Calculated properties

crystal	symmetry	case	theory	remark	result	expt.
monoclinic NbTe$_2$	-	pressure: 1.5 GPa	PBE+D3(BJ)	-	Fermi-level density of states 0.403 states/eV per atom	-
O3-LiNiO$_2$	-	-	DFT (PBEsol)	-	Fermi-level density of states 0.556 states/eV per atom; ⟨v$_F$⟩ 1.829 10⁵ m/s; degree of spin polarisation around E$_F$ 100 %; maximum atom-resolved spin moment 0.736 μB	-
face-centered cubic Ag	-	-	DFT-LDA	-	Fermi-level density of states 0.257 states/eV per atom; ⟨v$_F$⟩ 14.38 10⁵ m/s; isotropic shear modulus μ (Hill approximation) 38.73 GPa; Hill-averaged Young's modulus 106.3 GPa; C$_{11}$ 167.0 GPa; C$_{12}$ 125.8 GPa	shear modulus = 27 GPa (isotropic), Young's modulus = 78 GPa, C11 = 120 GPa (fcc, single crystal, 298 K), C12 = 93.7 GPa (single crystal, 300 K, adiabatic)
NiZnSn$_2$	P$\bar{3}$m1, #164	-	r2SCAN meta-GGA	-	Fermi-level density of states 0.371 states/eV per atom; ⟨v$_F$⟩ 9.194 10⁵ m/s; isotropic shear modulus μ (Hill approximation) 39.79 GPa; Hill-averaged Young's modulus 103.2 GPa; C$_{11}$ 138.1 GPa; C$_{12}$ 67.16 GPa	-
SrHfBi$_2$Sb$_4$	P4/mmm, #123	pressure: 1 GPa	DFT (PBE)	doubtful: the k-mesh, or the interpolation on it, may be too coarse	Fermi-level density of states 0.720 states/eV per atom	-
NdB$_6$	Pm$\bar{3}$m, #221	-	r2SCAN meta-GGA	-	Fermi-level density of states 0.601 states/eV per atom; degree of spin polarisation around E$_F$ 87.45 %; maximum atom-resolved spin moment 3.263 μB	ordered moment = 1.74 μB (for Nd, roughly)
ordered AuBr$_{0.5}$I$_{0.5}$	Amm2, #38	at the lattice parameters of Au$_2$ClI	PBEsol+D3(BJ)	-	Fermi-level density of states 0.071 states/eV per atom	-
fcc Ta	-	-	DFT (PBEsol)	-	Fermi-level density of states 1.173 states/eV per atom; ⟨v$_F$⟩ 5.903 10⁵ m/s	-
CoNi$_2$Si$_6$	Immm, #71	-	RPBE	-	Fermi-level density of states 0.144 states/eV per atom	-
ZnSiPBi	R3m	-	r2SCAN meta-GGA	doubtful: the k-mesh, or the interpolation on it, may be too coarse	Fermi-level density of states 0.631 states/eV per atom; ⟨v$_F$⟩ 5.171 10⁵ m/s	-
simple cubic Bi	-	pressure: 0.5 GPa	r2SCAN meta-GGA	-	Fermi-level density of states 0.532 states/eV per atom; ⟨v$_F$⟩ 17.75 10⁵ m/s; isotropic shear modulus μ (Hill approximation) 20.45 GPa; Hill-averaged Young's modulus 54.43 GPa; C$_{11}$ 136.2 GPa; C$_{12}$ 12.32 GPa	Bi (R-3m) at ambient pressure: shear modulus = 12 GPa, Young's modulus = 32 GPa (in tension)
Zr3N	R-3c	-2.25% biaxial strain in the (0001) plane, other dimensions held	PBE+rVV10L	-	Fermi-level density of states 0.839 states/eV per atom	-
cubic perovskite KBiO$_3$	-	pressure: 2 GPa	DFT (PBEsol)	-	Fermi-level density of states 0.447 states/eV per atom; isotropic shear modulus μ (Hill approximation) 75.41 GPa; Hill-averaged Young's modulus 183.1 GPa; ν (Hill average) 0.214; polycrystalline longitudinal sound velocity 5.559 km s⁻¹; transverse sound velocity v$_t$ of the polycrystalline aggregate 3.352 km s⁻¹	-
GaAs	P6$_3$/mmc, #194	pressure: 12 GPa	PBE+D3(BJ)	-	Fermi-level density of states 0.361 states/eV per atom	-
RuRh	P2/m	-	rev-vdW-DF2	-	Fermi-level density of states 1.093 states/eV per atom	-
RePdAgIn	F$\bar{4}$3m, #216	-	DFT (PBE)	-	Fermi-level density of states 0.488 states/eV per atom; ⟨v$_F$⟩ 5.012 10⁵ m/s; degree of spin polarisation around E$_F$ 17.82 %; maximum atom-resolved spin moment 1.874 μB	-